tetragonal Sb2CrO2Te3 (space group I4/mmm) by r²SCAN => E_form -0.51 eV per atom
orthorhombic SrTaNO2 (space group Ima2) by MS2 (remark: doubtful: it includes the strain energy of another functional's geometry) => E_form -2.52 eV per atom
Ge2S3Te (space group P3m1) by rSCAN (remark: doubtful: it includes the strain energy of another functional's geometry) => E_form -0.13 eV per atom
PtGe (space group P4/nmm) by r2SCAN+rVV10 => E_form -0.39 eV per atom; vs experiment: PtGe (Pnma): formation enthalpy -90.79 kJ/mol (direct synthesis calorimetry)
rhombohedral Mg2Pt3Si (space group R-3m) by PBEsol => E_form -0.84 eV per atom
cubic Ir3In (space group Pm-3m) by HSE06 => E_form 0.07 eV per atom
tetragonal YRu2B2 (space group I4/mmm) by PBEsol => E_form -0.48 eV per atom
tetragonal La2Pd2PAsO2 (space group P4mm) by optPBE-vdW => E_form -2.02 eV per atom